BaYCuTe3 (Cmcm): theory against experiment

Volume: calculated: HSEsol 30.27 Å³/atom; r2SCAN+rVV10 30.86 Å³/atom; DFT (PBEsol) 29.84 Å³/atom; PET-OMAD-S (machine-learned potential) 29.96 Å³/atom; hybrid DFT (HSE06) 31.48 Å³/atom; DFT (PBE) 31.66 Å³/atom; vdW-DF3-opt1 30.22 Å³/atom; WC 30.01 Å³/atom; DFT (r2SCAN) 31.55 Å³/atom | expt.: 30.44 Å³/atom (diffraction)